crystal	symmetry	system	method	remark	result	measured
(100) ordered FrBr$_{0.8}$I$_{0.2}$ surface	Immm	thickness t = 10.5 Å	r²SCAN	-	surface formation energy 0.17 J/m2	-
zircon-type LaVO$_4$	-	Na atom occupying a vanadium lattice site (Na$_{V}$), 1-in-6 replacement	DD-r²SCANH	-	calculated maximum gap around the Fermi energy 3.830 eV; calculated electronic gap between occupied and empty levels 3.830 eV; total spin moment m$_s$ of the cell 2 μB; maximum local spin moment 0.650 μB	LaVO4 (P21/c): optical gap 3.4 eV (roughly, from a Tauc plot that assumes an indirect gap, at room temperature, by diffuse reflectance, on a polycrystal)
CrCoAl$_5$	P4/mmm	-	r²SCAN	-	near-Fermi-level density of states (DOS, window half-width ≈ 0.4 eV) 0.367 states/eV per atom; DOS spin polarization near E$_F$ 3.37 %; maximum local spin moment 3.291 μB	-
(110) RuIrO$_4$ surface	I4$_1$md	thickness t = 4.5 Å	r²SCAN	-	surface formation energy 2.06 J/m2	-
Hf3ZrO8	C2/m	neutral Hf vacancy (site 2 of 2), 36-atom cell, from the pure elements	MACE-MPA-0 (machine-learned potential)	-	formation enthalpy 16.87 eV	-
Fe$_6$In$_2$Sn$_3$Pb	Imm2	-	r²SCAN	not the ground state	average volume per atom 18.6 A^3/atom	-
KCuS	P6$_3$/mmc	Ba atom occupying a K lattice site (Ba$_{K}$), 1-in-8 replacement	DD-RSH-CAM	doubtful	total spin moment m$_s$ of the cell 0.250 μB; maximum local spin moment 0.019 μB	-
(110) Ag$_4$Al surface	I4/m	thickness t = 13.5 Å	r²SCAN	-	workfunction 4.05 eV	-
GaO	-	(110)-cut slab, approximately 9 Å thick, with Al on the outermost Ga sites	r²SCAN	doubtful: a missing or small moment may come from starting with too little spin, or none	near-Fermi-level density of states (DOS, window half-width ≈ 0.2 eV) 0.517 states/eV per atom	-
HfTi4C2N3	I4mm	-	HSE06	doubtful: it includes the strain energy of another functional's geometry	E$_f$ -1.51 eV per atom	-
MoReS4	-	sheet	r²SCAN+SOC	-	conduction band minimum below the vacuum level 4.53 eV	-
CaF2-type PtAl$_2$	-	In atom occupying a Pt lattice site (In$_{Pt}$), 1-in-16 replacement	r²SCAN+SOC	doubtful	substitution energy E$_{sub}$ 3.10 eV	-
MgMnSi	P4/nmm	-	HSE06	doubtful: it includes the strain energy of another functional's geometry	E$_f$ 0.01 eV per atom	-
Mg6SeS2Te3	P31m	-	r²SCAN	-	CBM effective mass 0.25 mₑ	-
AgVF$_6$	R-3	Au atom occupying an Ag lattice site (Au$_{Ag}$), 1-in-4 replacement	MGGAC	-	calculated maximum gap around the Fermi energy 0.794 eV; calculated electronic gap between occupied and empty levels 0.794 eV	-
ScPdIn5	P4/mmm	-	HSE06	-	near-Fermi-level density of states (DOS, window half-width ≈ 0.4 eV) 0.334 states/eV per atom	-
Ga$_2$Se$_5$	C2/m	2D sheet, 1 monolayer	HSE06+D3	-	average nearest-neighbour interatomic distance 2.418 angstrom; thickness between the outermost atoms 3.413 angstrom; lattice parameter a 3.774 angstrom; b 15.37 angstrom	-
ordered Mo$_{0.5}$W$_{0.5}$Rh$_3$Al$_2$	I4/mmm	-	PET-OMat-S (machine-learned potential)	-	B$_0$ 220 GPa	-
La$_2$NiAg	P2$_1$/m	-	r²SCAN	-	lattice parameter a 5.906 angstrom; b 4.546 angstrom; length of lattice vector c 8.106 angstrom	-
(100) GaI$_2$ surface	C2	thickness t = 8.2 Å	GGA-PBEsol	-	surface formation energy 0.06 J/m2	-
NpO$_2$F$_2$	R-3m	2D sheet, 2-layer stack	HSE06	-	net magnetization 0.20 μ_B/atom	-
Ti$_5$Pd	P4/mmm	-	GGA-PBEsol	-	B$_0$ 131 GPa	-
Ta$_4$B$_3$Sn	P6$_3$/mmc	neutral Ta vacancy (V$_{Ta}$) (6-fold site), pure-element reservoirs, 48-atom supercell	r²SCAN	-	formation enthalpy 7.51 eV	-
(101) AgPbSeF surface	P4/nmm	thickness t = 11.2 Å	LDA	doubtful: it includes the strain energy of another functional's geometry	surface formation energy 0.57 J/m2	-